DFT results

BiSb3Se3Te3 (Pm), sheet, 2 layers by PBE+D3 (remark: doubtful) => ionization energy 4.62 eV
indium antimonide(110) surface, 4.7 Å film by PBE+D3(BJ) => ionization energy 4.80 eV; vs measured: ionisation energy 4.77 eV (single crystal, (110) face, 300 K, p-type, 5e14 cm-3, photoelectric emission)
lithium gallium telluride(11-20) surface (No. 160), 19.8 Å film by r2SCAN => ionization energy 5.32 eV
MgV2O6 (C2/m), (110) surface, 6.5 Å film by PBEsol => ionization energy 7.51 eV
Bi1 S1 Sb1 Te2, Vac_S⁰ (next to 2 Bi and 4 Sb) in a sheet, 20-atom cell by PBEsol => ionization energy 4.39 eV
2H-indium arsenide(11-20) surface, 4.3 Å film by PBEsol => ionization energy 5.32 eV; vs measured: InAs (F-43m): ionisation energy 5.3 eV (photoemission threshold)
Ga2TeS (R3m), sheet, 2 layers by SCAN (remark: doubtful) => ionization energy 5.72 eV
Cu1 Li1 S1(11-20) surface (No. 194), 5.8 Å film by PBE => ionization energy 5.30 eV
Cd2 Hg1 S2 Se1(11-20) surface (No. 156), 4.2 Å film by PBE+D3(BJ) => ionization energy 5.66 eV
2H beta-gallium selenide, free-standing 2D crystal, 2 layers by LDA => ionization energy 5.71 eV; vs measured: GaSe (P-6m2): ionisation energy 5.4 eV (ultraviolet photoemission in ultrahigh vacuum)
As4 In5 P1(100) surface (No. 119), 8.6 Å film by LDA => ionization energy 5.04 eV
Bi1 C6 P2 V3, free-standing 2D crystal by LDA (remark: doubtful) => ionization energy 6.06 eV